Computed values

According to r2SCAN, SrYSi4N7 [P63mc] has a volume of 11.8 Å³ per atom. In experiments on it, the volume is 11.57 Å³/atom (diffraction).

According to r2SCAN, Ba2AuZn2 [C2/m] has an elastic constant (C11) of 39.3 GPa, an elastic constant (C12) of 24.9 GPa, an elastic constant (C13) of 19.5 GPa, an elastic constant (C22) of 41.6 GPa, an elastic constant (C23) of 29.9 GPa and an elastic constant (C33) of 40.4 GPa.